DFT results

With rev-vdW-DF2, we obtain for Re3S5Se (space group P3m1, no. 156) (remark: doubtful: it relaxed to a cell whose proportions differ from the given one's by over 8%) a heat of formation of -0.34 eV per atom.
Calculations on Al3NiRu (space group P3m1, no. 156) with MS0 yield an average DOS within approximately ±0.2 eV of the Fermi level of 0.603 states/eV per atom.
With PBEsol, we obtain for KGaPbS4 (space group I-4, no. 82) a minimum optical phonon frequency ω_min at the Γ point (imaginary modes negative) of 60.98 cm^-1.
With r2SCAN, we obtain for HfTiGe (space group P-62m, no. 189) (-1% [11-20] uniaxial strain) a cell volume per atom of 17.5 Å³/atom.
Calculations on LiLaNiSi (space group F-43m, no. 216) with HSE06 yield a heat of formation of -0.46 eV per atom.
Calculations on SrCd5 (space group F-43m, no. 216) with PET-OMat-S (machine-learned potential) yield a cell volume per atom of 26.5 Å³/atom.
With MN15-L, we obtain for CuFeO2 (space group P63/mmc) (spins up-up-down-down) a largest on-site spin moment of 1.124 μ_B. Experimentally, CuFeO2 (R-3m) has an ordered moment of 4.4 μB (for Fe, by neutron diffraction).
With TM, we obtain for C30H36Br2N2S4 (space group P-1, no. 2) a m_e* of 2.13 m_e.
With MACE-MPA-0 (machine-learned potential), we obtain for Zr3PtNiCuAl3 (space group P-6) an arithmetic mean of the Voigt and Reuss shear moduli of 49.24 GPa, an aggregate Young's modulus Y (VRH) of 131.2 GPa, an elastic constant C11 of 189.1 GPa, an elastic constant C12 of 86.10 GPa, an elastic constant C13 of 116.5 GPa and an elastic constant C33 of 154.2 GPa.
Calculations on TiNi4In3 (space group I4/mmm) (on the lattice of TiRh4In3) with r²SCAN-L yield an average DOS within approximately ±0.2 eV of the Fermi level of 0.591 states/eV per atom.
With r2SCAN, we obtain for RuPtCuAl6 (space group P4mm, no. 99) an average DOS within approximately ±0.2 eV of the Fermi level of 0.367 states/eV per atom.
Calculations on GaVO4 (space group C2/m, no. 12) with OFR2 yield a m_h* (harmonic average over directions) of 2.156 m_e.
Calculations on Ag3Rh3Ir6Al4 (space group Cm, no. 8) with MACE-MPA-0 (machine-learned potential) (remark: without LO-TO splitting) yield a highest Γ-point phonon frequency of 333 cm^-1.
Calculations on MgAt2 (space group I-42d, no. 122) with r2SCAN yield a K_0 of 7 GPa.
With LDA (VWN)+U, we obtain for Zr2TiVS8 (space group P-3m1, no. 164) (under 2 GPa) a net spin moment of 0.09 μB per atom.
With PBEsol, we obtain for Sb4N6Se (space group Pnnm, no. 58) (remark: doubtful: it relaxed to a cell whose proportions differ from the given one's by over 8%) a m_e* of 0.24 m_e.